First-principles data

When triclinic C24H18N6 (space group P-1) (at 1.5 GPa) is calculated with HSEsol, the calculated band gap is 0.48 eV.

When orthorhombic stannous oxide (space group Cmce) is calculated with HSE06@PBE, the calculated band gap is 2.09 eV. As measured, SnO (P4/nmm) has a band gap of 0.7 eV (indirect, approximate).

When tetragonal lanthanum silver nitride La3AgN3 (space group P4/mmm) is calculated with r2SCAN meta-GGA, the calculated band gap is 0.00 eV.

When Zr4Ni5Ag3Sn4 (space group P-43m) is calculated with LDA (VWN), the calculated band gap is 0.00 eV.

When ReWZr2S8 (space group P3m1) is calculated with GFN1-xTB (tight binding) (remark: doubtful: it relaxed to a cell whose proportions differ from the given one's by over 8%), the calculated band gap is 0.00 eV.

When rhombohedral Cd3Hg2SSe4 (space group R3m) (+2% uniaxial strain along [0001]) is calculated with DFT-LDA, the calculated band gap is 0.00 eV.

When hexagonal niobium aluminum nitride Nb3AlN2 (space group P63/mmc) (-2% biaxial strain in the (0001) plane) is calculated with HISS, the calculated band gap is 0.00 eV.

When hexagonal Nb6NiBi2 intermetallic (space group P-62m) is calculated with HISS, the calculated band gap is 0.00 eV.

We ran LAK on rhombohedral W2CoAl3 intermetallic (space group R-3m) (-3% biaxial strain in the (0001) plane) and found that its calculated band gap is 0.00 eV.

We ran HSE06 hybrid DFT on CuAu-I-type MnPt (+1.5% uniaxial strain along [100]) and found that its calculated band gap is 0.00 eV. Measurements on unstrained MnPt (P4/mmm) find a band gap of 0 eV (metallic, no gap).

When 1T-palladium diselenide (+3.6% shear strain between [0001] and [1-100]) is calculated with r2SCAN meta-GGA, the calculated band gap is 0.00 eV. Measurements on unstrained PdSe2 (layered pentagonal, Pbca) find a band gap of 0.49 eV (300 K, photoconductor spectral response).

We ran r2SCANh on MgBePb4S6 (space group Cm) and found that its calculated band gap is 2.50 eV.

When tetragonal SrMgAg5 intermetallic (space group I-4m2) (-0.5% biaxial strain in the (001) plane) is calculated with r2SCAN-L, the calculated band gap is 0.00 eV.

When Fe3CoPd2Ni6 (space group P4mm) (+1.5% biaxial strain in the (110) plane) is calculated with HSE06 hybrid DFT, the calculated band gap is 0.00 eV.

When rhombohedral lithium calcium lead chloride Li2CaPbCl6 (space group R3) (-3% uniaxial strain along [0001]) is calculated with HSE06 hybrid DFT, the calculated band gap is 5.14 eV.

We ran HSE06 hybrid DFT on tetragonal SrPtCuGa2 intermetallic (space group P4/nmm) and found that its calculated band gap is 0.00 eV.

We ran MS1 on rhombohedral AsIn5N4 (space group R3m) and found that its calculated band gap is 0.00 eV.

When GeC (space group P63/mmc) (-3.6% uniaxial strain along [0001], other dimensions held) is calculated with vdW-DF2, the calculated band gap is 0.42 eV.

When monoclinic Ga2O7Si2 (space group C2/m) is calculated with HSE06 hybrid DFT, the calculated band gap is 5.69 eV.

When LiGaMn2O6 (space group R3) (spins alternating (0001) planes) is calculated with LMBJ, the calculated band gap is 2.57 eV.

When monoclinic Ga2SSe2 (space group C2/m) is calculated with evGW@r2SCAN, the calculated band gap is 1.21 eV.

When NaScS2 (space group R-3m) (-3% uniaxial strain along [11-20]) is calculated with HSE06 hybrid DFT, the calculated band gap is 2.42 eV.

We ran HSE06+D3(BJ) on trigonal NbRe3Se6Te2 (space group P3m1) and found that its calculated band gap is 0.00 eV.

We ran MN12-SX on trigonal magnesium hafnium fluoride MgHfF6 (space group P-31c) and found that its calculated band gap is 10.32 eV.